Simulation summary

| Formula | Symmetry | Functional | Result | measured |
|---|---|---|---|---|
| NpO4Tm | R-3m | r2SCAN shifted to the HSE06 gap | n(0) 2.23; optical permittivity ε_opt 4.97; index of refraction at 589 nm 2.33; optical birefringence (λ → ∞) 0.153; optical birefringence at 589 nm 0.179; Abbe no. 12 | - |
| AlCu2Mn Heusler alloy | - | DFT-r2SCAN | d ln M/d ln V 0.46; bulk modulus −V(∂P/∂V) 131 GPa | bulk modulus 109.9 GPa (300 K, from the elastic constants measured by Michelutti et al.) |
| KTlTcCl6 | P-31c | r2SCAN+rVV10 | NN Tc–Cl separation 2.36 Å; NN K–Cl separation 3.11 Å; NN Tl–Cl separation 3.14 Å | - |
| BiInTi | Fddd | DFT-r2SCAN | shortest Ti–Ti bond length 2.91 Å; NN Ti–Bi separation 2.92 Å; NN Ti–In separation 2.95 Å | - |